{"formula": "monoclinic hafnium dioxide", "sg": "P2_1/c", "case": "Y_{Hf} defect, on 1 of 8 sublattice sites", "xc": "SevenNet-0 (machine-learned potential)", "ΔE_sub [eV]": 2.4}
{"formula": "Au3In", "sg": "I4/mmm", "case": "(100) surface, 4.1 Å film", "xc": "PBE+D3(BJ)", "remark": "doubtful", "DOS within ~0.2 eV of EF [states/eV per atom]": 0.264}
{"formula": "In3As2P", "sg": "Cmc2_1", "xc": "MACE-MPA-0+D3(BJ) (machine-learned potential)", "B0 [GPa]": 63}
{"formula": "ScAlO3", "sg": "R-3", "xc": "rigid-ion Morse (force field)", "lowest ω_opt(Γ) (< 0 if imaginary) [cm⁻¹]": 239.5}
{"formula": "ordered In0.5Al0.5N", "sg": "P3m1", "case": "V_{In}^{0} defect, supercell size: 36 atoms", "xc": "PBEsol", "M_tot per cell [μ_B]": 2.997}
{"formula": "WPtNi", "sg": "Imm2", "case": "(010) surface, d_slab = 7.5 Å", "xc": "PBEsol", "E_surf [J m⁻²]": 3.3}
{"formula": "ordered Zr0.75Ti0.25Se2", "sg": "Pmm2", "xc": "PET-OMAD-S+D3(BJ) (machine-learned potential)", "volume [Å³ per atom]": 23}
{"formula": "SnGeSe2", "sg": "Pmc21", "case": "sheet, 2 layers", "xc": "rev-vdW-DF2", "remark": "doubtful", "ionisation energy [eV]": 4.9}
{"formula": "MnFeGe4", "sg": "I422", "xc": "PBE", "DOS within ~0.2 eV of EF [states/eV per atom]": 0.555, "spin polarization near EF [%]": -26.50, "largest on-site spin moment [μ_B]": 1.534}
{"formula": "B2 ScRu", "sg": "Pm-3m", "case": "(110) surface, d_slab = 13.6 Å", "xc": "PET-MAD-S 1.6 (machine-learned potential)", "E_surf [J m⁻²]": 2.1}
{"formula": "zinc(II) sulfide", "sg": "R3m", "case": "As_{S} defect, -1% biaxial strain in the (111) plane, 1/16 doping", "xc": "PBEsol", "ΔE_sub [eV]": 2.7}
{"formula": "3R-MoS2", "sg": "R3m", "measured": "volume = 17.61 Å³/atom (diffraction)", "xc": "PET-OMAD-S+D3(BJ) (machine-learned potential)", "volume [Å³ per atom]": 16}
{"formula": "Li2CdPd", "sg": "Fm-3m", "case": "Pd_{Cd}^{0} defect, 32-atom supercell, elemental reference states", "xc": "PBEsol", "defect formation enthalpy ΔHf [eV]": -0.1}
{"formula": "dhcp elemental silver", "xc": "PBEsol", "DOS within ~0.2 eV of EF [states/eV per atom]": 0.274, "⟨vF⟩ [10⁵ m/s]": 13.51}
{"formula": "ordered SnSe1.25S0.75", "sg": "Cm", "xc": "PBE", "transverse sound velocity vt of the polycrystalline aggregate [km s⁻¹]": 2.052, "θD from the mean sound velocity [K]": 226.4}
{"formula": "ordered SnS1.5Se0.5", "sg": "Cm", "case": "two-dimensional crystal, number of layers: 2", "xc": "PBE+D3(BJ)", "remark": "doubtful", "hole effective mass mh* harmonically averaged over directions [m0]": 0.456}
{"formula": "gamma-lithium metaaluminate", "case": "Mg_{Li} defect, x_Mg = 25%", "xc": "r2SCAN+D4", "calculated largest eigenvalue gap in the neighborhood of the Fermi level [eV]": 4.719, "calculated E_LUMO − E_HOMO [eV]": 0.000}
{"formula": "α-GeTe", "sg": "R3m", "case": "(11-20) surface, 10.4 Å film", "xc": "HSEsol", "calculated min. direct gap [eV]": 0.940}
{"formula": "ordered Sc0.5In0.5N", "sg": "R-3m", "case": "(11-20) surface, d_slab = 11.5 Å", "xc": "r2SCAN+D3(BJ)", "calculated energy band gap [eV]": 0.7}
{"formula": "PdPt2Ni3Ge2Si", "sg": "Pm", "xc": "PBE", "formation energy from the elements [eV per atom]": -0.4}
{"formula": "TiGeSi", "sg": "Fdd2", "case": "(100) surface, 7.3 Å film", "xc": "PBE", "DOS within ~0.2 eV of EF [states/eV per atom]": 0.791}
{"formula": "alpha-strontium", "case": "(001) surface, d_slab = 18.0 Å", "xc": "r2SCAN+D3(BJ)", "remark": "doubtful: it includes the strain energy of another functional's geometry", "E_surf [J m⁻²]": 0.4}
{"formula": "bütschliite K2CaC2O6", "case": "Al_{C} defect, x_Al = 25%", "xc": "rSCAN", "remark": "doubtful: the moment doesn't fit the electron count, so bands are partly filled on this k-mesh", "M_tot per cell [μ_B]": 0.875, "largest on-site spin moment [μ_B]": 0.271}
{"formula": "otavite (CdCO3)", "sg": "R-3c", "case": "B substituting for C, 12.5% B", "xc": "r2SCAN", "largest on-site spin moment [μ_B]": 0.216}
{"formula": "ordered In0.4Ga0.6Sb", "sg": "C2", "case": "Si_{Ga} defect (site 2 of 2), on 1 of 9 sublattice sites", "xc": "r2SCAN", "lattice parameter along the a axis [Å]": 14.08, "b-axis length [Å]": 6.332, "unit-cell parameter c [Å]": 9.937, "mean dopant–neighbour distance over the 4 closest atoms [Å]": 2.635, "relative change in volume per atom [%]": 0.947}
{"formula": "Au4CuAgSn6", "sg": "P3m1", "xc": "r2SCAN", "formation energy from the elements [eV per atom]": -0.1}
{"formula": "SnBiSbTe4", "sg": "C2/m", "xc": "PBEsol", "remark": "doubtful: it includes the strain energy of another functional's geometry", "formation energy from the elements [eV per atom]": -0.2}
{"formula": "CrB-type tantalum monoboride", "case": "(001) surface, d_slab = 4.7 Å", "xc": "r2SCAN", "DOS within ~0.2 eV of EF [states/eV per atom]": 0.333}
{"formula": "Na2TaNbO6", "sg": "R3", "case": "V_{Na}^{0} defect (site 2 of 2), 40-atom supercell, elemental reference states", "xc": "r2SCAN", "remark": "doubtful: it includes the strain energy of another functional's geometry", "defect formation enthalpy ΔHf [eV]": 4.9}
{"formula": "MgCd2SSe2", "sg": "Imm2", "case": "As_{S} defect, biaxially strained by -1.2% in the ordered crystal's own (001) plane, 1 out of 5", "xc": "PBE", "remark": "doubtful: the moment doesn't fit the electron count, so bands are partly filled on this k-mesh", "M_tot per cell [μ_B]": 0.748, "largest on-site spin moment [μ_B]": 0.159}
{"formula": "BiAsSeTe2", "case": "two-dimensional crystal", "xc": "r2SCAN", "remark": "doubtful", "CBM depth below vacuum [eV]": 4.9}
{"formula": "HfSSe", "sg": "P2/m", "case": "sheet, 2 layers", "xc": "PET-OMAD-S+D3(BJ) (machine-learned potential)", "cleaving energy [J m⁻²]": 0.7}